DFT results

crystal, symmetry, case, method, remark, result, experiment
Sn₄NiIr, #123, -, HSE06, -, density of states within about 0.2 eV of the Fermi level 0.250 states/eV per atom, -
ZrTiPt2Si2, Pmc21, -, r2SCAN, -, formation energy -1.14 eV per atom, -
Ni₆Pd₂Fe, #12, -, EAM (force field), without LO-TO splitting, highest zone-center phonon frequency 262 cm⁻¹, -
SnRh₃(100), #139, 5.9 Å film, WC, -, density of states within about 0.2 eV of the Fermi level 1.098 states/eV per atom, -
Al₄Sc₃Y, #229, -, HSE03, -, calculated band gap 0.00 eV, -
Ir₃Ca₂Si, #166, "neutral vacant Ir site (Va_Ir), 24-atom cell, from the pure elements", vdW-DF, doubtful: it includes the strain energy of another functional's geometry, formation energy 1.32 eV, -
Zn₄Ca₅Ge, -, "thin (110)-oriented layer, about 10 Å thick (on the ordered crystal's own axes), with Mg for the outermost Ca", rev-vdW-DF2, -, work function 3.91 eV, -
B2 CoAl, Pm-3m, "Si substituting for Al, 1 in 16", PBEsol+DMFT, -, largest lasting moment of a d shell in the paramagnet 0.181 μB; largest instantaneous moment of a d shell 1.317 μB, -
ordered Cs₀.₅Rb₀.₅Br₀.₅I₀.₅, #123, "substitutional Te impurity at the I site (Te_I), 12.5% Te", LDA, -, net spin moment of the cell 1 μB; largest spin moment on one atom 0.919 μB, -
InGa4P5, R3m, -, HSE06, -, calculated band gap 2.01 eV, -
Rb, I4/mmm, -, WC, doubtful: it relaxed to a cell whose proportions differ from the given one's by over 8%, volume 72.3 Å³ per atom, "Rb (Im-3m): volume 88.56 Å³/atom (90 K, diffraction)"
Al₃Co₄Ti₂, #164, "substitutional Si impurity at the Al site (Si_Al) (14-fold site), 1 in 12", r2SCAN, -, density of states within about 0.4 eV of the Fermi level 0.415 states/eV per atom; spin polarisation near the Fermi level 28.73 %; net spin moment of the cell 16.2 μB; largest spin moment on one atom 1.299 μB, -
Al₃PtNb₂(10-10), #194, 13.5 Å film, PBEsol, -, surface energy 2.15 J/m², -
ScPt3Al2, P63/mmc, "(10-10) surface, 7.4 Å film", r2SCAN, -, mean distance to the nearest neighbour 2.529 Å; distance between the film's outermost nuclei 6.011 Å; shortest distance between two atoms 2.440 Å, -
K2NaSbO4, I-4, "neutral K vacancy (site 2 of 2), 32-atom cell, from the pure elements", MACE-MPA-0+D3(BJ) (machine-learned potential), -, formation energy 3.28 eV, -
Pd₃PtMg₂(100), #65, 6.0 Å film, r²SCAN+SOC, -, density of states within about 0.2 eV of the Fermi level 0.642 states/eV per atom, -